Computed values

Within r2SCAN+D3(BJ)-ATM, FrNbS₄Tl₂ [I-42m, #121] (+1.6% uniaxial strain along [110]) is found to have an orientationally averaged electronic relative permittivity εr,∞ of 5.038 and an orientationally averaged refractive index in the long-wavelength limit of 2.245. Within DFT (PBEsol), Al₂Au₂BaMg [P-3m1, #164] (remark: doubtful) is found to have a c-axis Drude plasma frequency of 1.173 eV and a ρλ product along [001] of 219.7 10⁻¹⁶ Ω m². In the lab, Cu (Fm-3m) shows a volume of 11.79 Å³/atom (293 K, diffraction). Within TM, 4H-Cu [P63/mmc] is found to have a cell volume per atom of 11.3 A^3/atom. AgCu2AlO4 [I-42m] was studied in HSE06 hybrid DFT, where its cell volume per atom equals 11.4 A^3/atom. Measurements on unstrained GeS (Pnma) find a smallest direct gap of 1.6 eV (single crystal, room-temperature absorption). Within HSE06 hybrid DFT, GeS [P3m1] (-1% biaxial strain in the (0001) plane) is found to have a calculated lowest direct bandgap of 2.744 eV. Within WC, AuClIRb [R3m, #160] is found to have an electron effective mass of 0.62 m_0. Within DFT (PBEsol), RbKAgP [P21/m] (remark: doubtful) is found to have a static dielectric constant of 11.8. Within r2SCAN meta-GGA, CdO₂Sr [P4/mmm, #123] is found to have an E_f of -2.07 eV/atom. Within PET-MAD-S 1.6+D3(BJ) (machine-learned potential), GeS₆Se₂Si₃ [P1, #1] is found to have a frequency of the highest optical mode at Γ in the computed cell of 594.6 cm⁻¹ and an alloy formation enthalpy from the Cm parent compounds Si₂S₃Se and Ge₂S₃Se of 2.585 meV per atom. AsBiLa₃Sb [C2/c, #15] (at 1.5 GPa) was studied in r2SCAN meta-GGA, where its longest Bi bond length in the first coordination shell equals 3.323 Å and its volume change equals -2.487 %. Within DFT (PBEsol), Ni₆SnV [P4/mmm, #123] (remark: without LO-TO splitting) is found to have a highest-frequency Γ mode without LO–TO splitting of 294 cm⁻¹. Ge₄Mn [Im-3m, #229] was studied in HSE06 hybrid DFT, where its cell volume per atom equals 19.3 A^3/atom. Ga₃Ge₂Mg₃Pt [P-62m, #189] was studied in DFT (PBEsol), where its E_f equals -0.39 eV/atom. GeLaTa [P4/nmm, #129] was studied in DFT (PBEsol), where its resistivity–mean free path product in the basal plane equals 18.02 10⁻¹⁶ Ω m², its ρλ product along [001] equals 34.74 10⁻¹⁶ Ω m² and its Hill-averaged Poisson ratio equals 0.357. Within DFT (PBEsol), C₄TaV₂W [P2/m, #10] is found to have a DOS near EF (about ±0.2 eV) of 0.447 states/eV per atom, a G_VRH of 223.1 GPa, an aggregate Young's modulus Y (VRH) of 549.2 GPa, a Hill-averaged Poisson ratio of 0.231, a vL (polycrystal) of 7.609 km/s and a vt (polycrystal) of 4.501 km/s. Al₂InN₄Sc [R-3m, #166] was studied in DFT (PBEsol), where its elastic constant C13 equals 93.99 GPa, its elastic constant C33 equals 491.9 GPa, its elastic constant C44 equals 133.3 GPa, its Hill-averaged Poisson ratio equals 0.229, its vL (polycrystal) equals 8.709 km/s and its vt (polycrystal) equals 5.163 km/s. CuAu-type CuInS₂ was studied in PET-MAD-S 1.6+D3(BJ) (machine-learned potential), where its lowest Γ-point phonon frequency excluding acoustic modes (imaginary reported as negative) equals 61.62 cm⁻¹. Within PET-OMat-S (machine-learned potential), Al5P4Sb [R3m] (remark: without LO-TO splitting) is found to have a highest-frequency Γ mode without LO–TO splitting of 442 cm⁻¹. Within PET-MAD-S 1.6 (machine-learned potential), MoCu [P63/mmc] is found to have an E_f of 1.08 eV/atom. Ti2CuIn [P4/mmm] was studied in PET-OMat-S (machine-learned potential), where its compression modulus equals 100 GPa. Br₂CsFHRb₃ [Pm, #6] was studied in r2SCAN meta-GGA, where its mass density equals 3.495 g/cc, its ⟨dNN⟩ equals 3.099 Å, its lattice parameter along the a axis equals 7.901 Å, its cell length b equals 4.521 Å, its unit cell dimension c equals 8.015 Å and its lattice parameter β (conventional cell) equals 109.2 degrees. BaGaZn [P4/nmm, #129] was studied in MACE-MPA-0 (machine-learned potential), where its compression modulus equals 20 GPa. Measurements on unstrained Ag2Ca (Imma) find a volume of 23.05 Å³/atom (diffraction). Ag₂Ca [Imma, #74] (+1.5% biaxial strain in the (010) plane) was studied in BEEF-vdW, where its cell volume per atom equals 25.1 A^3/atom. B20 CoGe [P2₁3, #198] was studied in HISS, where its cell volume per atom equals 11.6 A^3/atom.